1. tetragonal silver thiogallate, temperature: 300: Boltzmann equation in PBEsol average phonon thermal conductivity at 300 K from Boltzmann transport with the PBEsol functional 1.37 W/(m K), smallest eigenvalue of κ_lat (PBEsol, phonon BTE, T = 300 K) 1.26 W/(m K), ratio of highest to lowest directional lattice thermal conductivity at 300 K from the Boltzmann transport equation with PBEsol 1.13, mean relative phonon linewidth at 300 K (BTE, PBEsol) 2.64 %, fraction of lattice thermal conductivity due to wave-like tunneling at 300 K from the Boltzmann transport equation with PBEsol 8.28 %; vs experimental value: thermal conductivity = 0.015 W/(cm K), or 1.5 W/(m K) (chalcopyrite)
2. barium triselenide (P-42_1m), temperature: 300: Boltzmann equation in PBEsol average phonon thermal conductivity at 300 K from Boltzmann transport with the PBEsol functional 1.12 W/(m K), smallest eigenvalue of κ_lat (PBEsol, phonon BTE, T = 300 K) 1.12 W/(m K), ratio of highest to lowest directional lattice thermal conductivity at 300 K from the Boltzmann transport equation with PBEsol 1.01, mean relative phonon linewidth at 300 K (BTE, PBEsol) 3.26 %, fraction of lattice thermal conductivity due to wave-like tunneling at 300 K from the Boltzmann transport equation with PBEsol 8.83 %; vs experimental value: thermal conductivity = 1.07 W/(m K) (polycrystal, 295 K, total thermal conductivity of a semiconductor)
3. chalcopyrite BeGeAs2, temperature: 300: Boltzmann equation in PBEsol average phonon thermal conductivity at 300 K from Boltzmann transport with the PBEsol functional 42.31 W/(m K), smallest eigenvalue of κ_lat (PBEsol, phonon BTE, T = 300 K) 40.78 W/(m K), ratio of highest to lowest directional lattice thermal conductivity at 300 K from the Boltzmann transport equation with PBEsol 1.06, mean relative phonon linewidth at 300 K (BTE, PBEsol) 0.29 %, fraction of lattice thermal conductivity due to wave-like tunneling at 300 K from the Boltzmann transport equation with PBEsol 0.31 %
4. ordered Hg0.5Zn0.5Te (I-42d), temperature: 300: Boltzmann equation in PBEsol average phonon thermal conductivity at 300 K from Boltzmann transport with the PBEsol functional 1.62 W/(m K), smallest eigenvalue of κ_lat (PBEsol, phonon BTE, T = 300 K) 1.57 W/(m K), ratio of highest to lowest directional lattice thermal conductivity at 300 K from the Boltzmann transport equation with PBEsol 1.10, mean relative phonon linewidth at 300 K (BTE, PBEsol) 3.13 %, fraction of lattice thermal conductivity due to wave-like tunneling at 300 K from the Boltzmann transport equation with PBEsol 4.66 %
5. Al3Sr3Ge2SbO14 (P321), temperature: 300: Boltzmann equation in PBEsol average phonon thermal conductivity at 300 K from Boltzmann transport with the PBEsol functional 2.02 W/(m K), smallest eigenvalue of κ_lat (PBEsol, phonon BTE, T = 300 K) 1.76 W/(m K), ratio of highest to lowest directional lattice thermal conductivity at 300 K from the Boltzmann transport equation with PBEsol 1.44, mean relative phonon linewidth at 300 K (BTE, PBEsol) 2.65 %, fraction of lattice thermal conductivity due to wave-like tunneling at 300 K from the Boltzmann transport equation with PBEsol 26.70 %
6. CrYB4 (Pbam), temperature: 300: Boltzmann equation in PBEsol (remark: without scattering by spins) average phonon thermal conductivity at 300 K from Boltzmann transport with the PBEsol functional 57.04 W/(m K), smallest eigenvalue of κ_lat (PBEsol, phonon BTE, T = 300 K) 53.94 W/(m K), ratio of highest to lowest directional lattice thermal conductivity at 300 K from the Boltzmann transport equation with PBEsol 1.10
7. ZnLiRbS2 (I-4m2), temperature: 300, grain: 50: Boltzmann equation in PBEsol average phonon thermal conductivity at 300 K from Boltzmann transport with the PBEsol functional 2.54 W/(m K), smallest eigenvalue of κ_lat (PBEsol, phonon BTE, T = 300 K) 1.49 W/(m K), ratio of highest to lowest directional lattice thermal conductivity at 300 K from the Boltzmann transport equation with PBEsol 2.06, mean relative phonon linewidth at 300 K (BTE, PBEsol) 2.00 %, fraction of lattice thermal conductivity due to wave-like tunneling at 300 K from the Boltzmann transport equation with PBEsol 2.72 %, directionally averaged κ_L at 300 K for 50 nm grains from the PBEsol phonon BTE 1.68 W/(m K)
8. MgHfN2 (I41/amd), temperature: 300: Boltzmann equation in PBEsol average phonon thermal conductivity at 300 K from Boltzmann transport with the PBEsol functional 15.48 W/(m K), mean relative phonon linewidth at 300 K (BTE, PBEsol) 1.60 %, fraction of lattice thermal conductivity due to wave-like tunneling at 300 K from the Boltzmann transport equation with PBEsol 1.93 %
9. scheelite-type strontium molybdate, temperature: 300, grain: 20: Boltzmann equation in PBEsol average phonon thermal conductivity at 300 K from Boltzmann transport with the PBEsol functional 3.07 W/(m K), smallest eigenvalue of κ_lat (PBEsol, phonon BTE, T = 300 K) 2.82 W/(m K), ratio of highest to lowest directional lattice thermal conductivity at 300 K from the Boltzmann transport equation with PBEsol 1.13, mean relative phonon linewidth at 300 K (BTE, PBEsol) 2.52 %, fraction of lattice thermal conductivity due to wave-like tunneling at 300 K from the Boltzmann transport equation with PBEsol 9.38 %, directionally averaged κ_L at 300 K for 20 nm grains from the PBEsol phonon BTE 1.85 W/(m K); vs experimental value: thermal conductivity = 4.16 W/(m K) (along c, 295 K, quoted from Flournoy and Brixner 1965)
10. MgSr2Li4Si2N6 (C2/m), temperature: 300: Boltzmann equation in PBEsol average phonon thermal conductivity at 300 K from Boltzmann transport with the PBEsol functional 3.22 W/(m K), smallest eigenvalue of κ_lat (PBEsol, phonon BTE, T = 300 K) 2.59 W/(m K), ratio of highest to lowest directional lattice thermal conductivity at 300 K from the Boltzmann transport equation with PBEsol 1.63, mean relative phonon linewidth at 300 K (BTE, PBEsol) 4.20 %, fraction of lattice thermal conductivity due to wave-like tunneling at 300 K from the Boltzmann transport equation with PBEsol 13.00 %
11. InCdPS (R3m), temperature: 300: Boltzmann equation in PBEsol average phonon thermal conductivity at 300 K from Boltzmann transport with the PBEsol functional 17.90 W/(m K), smallest eigenvalue of κ_lat (PBEsol, phonon BTE, T = 300 K) 17.21 W/(m K), ratio of highest to lowest directional lattice thermal conductivity at 300 K from the Boltzmann transport equation with PBEsol 1.06, mean relative phonon linewidth at 300 K (BTE, PBEsol) 0.64 %, fraction of lattice thermal conductivity due to wave-like tunneling at 300 K from the Boltzmann transport equation with PBEsol 0.32 %
12. chalcopyrite CuGaTe2 (I-42d), temperature: 300: Boltzmann equation in PBEsol average phonon thermal conductivity at 300 K from Boltzmann transport with the PBEsol functional 12.93 W/(m K), smallest eigenvalue of κ_lat (PBEsol, phonon BTE, T = 300 K) 12.90 W/(m K), ratio of highest to lowest directional lattice thermal conductivity at 300 K from the Boltzmann transport equation with PBEsol 1.00, mean relative phonon linewidth at 300 K (BTE, PBEsol) 1.00 %, fraction of lattice thermal conductivity due to wave-like tunneling at 300 K from the Boltzmann transport equation with PBEsol 1.00 %; vs experimental value: thermal conductivity = 5.5 W/(m K) (polycrystal, 97% dense, 300 K, absolute steady-state method)
13. GaNdSb2 (I-42d), temperature: 300: Boltzmann equation in PBEsol (remark: without scattering by electrons; metallic, and in good metals electrons carry most of the heat; the lattice part leaves out scattering by electrons, so may be too high) average phonon thermal conductivity at 300 K from Boltzmann transport with the PBEsol functional 2.92 W/(m K), smallest eigenvalue of κ_lat (PBEsol, phonon BTE, T = 300 K) 1.41 W/(m K), ratio of highest to lowest directional lattice thermal conductivity at 300 K from the Boltzmann transport equation with PBEsol 2.61
14. TiSbO4 (P-1), temperature: 300: Boltzmann equation in PBEsol average phonon thermal conductivity at 300 K from Boltzmann transport with the PBEsol functional 3.12 W/(m K), smallest eigenvalue of κ_lat (PBEsol, phonon BTE, T = 300 K) 2.64 W/(m K), ratio of highest to lowest directional lattice thermal conductivity at 300 K from the Boltzmann transport equation with PBEsol 1.42, mean relative phonon linewidth at 300 K (BTE, PBEsol) 3.24 %, fraction of lattice thermal conductivity due to wave-like tunneling at 300 K from the Boltzmann transport equation with PBEsol 22.81 %
15. double perovskite MoNiBa2O6, temperature: 300: Boltzmann equation in PBEsol (remark: without scattering by spins) average phonon thermal conductivity at 300 K from Boltzmann transport with the PBEsol functional 6.05 W/(m K), smallest eigenvalue of κ_lat (PBEsol, phonon BTE, T = 300 K) 6.05 W/(m K), ratio of highest to lowest directional lattice thermal conductivity at 300 K from the Boltzmann transport equation with PBEsol 1.00
16. chalcopyrite zinc silicon arsenide, temperature: 300, grain: 20: Boltzmann equation in PBEsol average phonon thermal conductivity at 300 K from Boltzmann transport with the PBEsol functional 19.17 W/(m K), smallest eigenvalue of κ_lat (PBEsol, phonon BTE, T = 300 K) 17.44 W/(m K), ratio of highest to lowest directional lattice thermal conductivity at 300 K from the Boltzmann transport equation with PBEsol 1.15, mean relative phonon linewidth at 300 K (BTE, PBEsol) 0.50 %, fraction of lattice thermal conductivity due to wave-like tunneling at 300 K from the Boltzmann transport equation with PBEsol 1.00 %, directionally averaged κ_L at 300 K for 20 nm grains from the PBEsol phonon BTE 3.52 W/(m K); vs experimental value: thermal conductivity = 14 W/(m K) (298 K)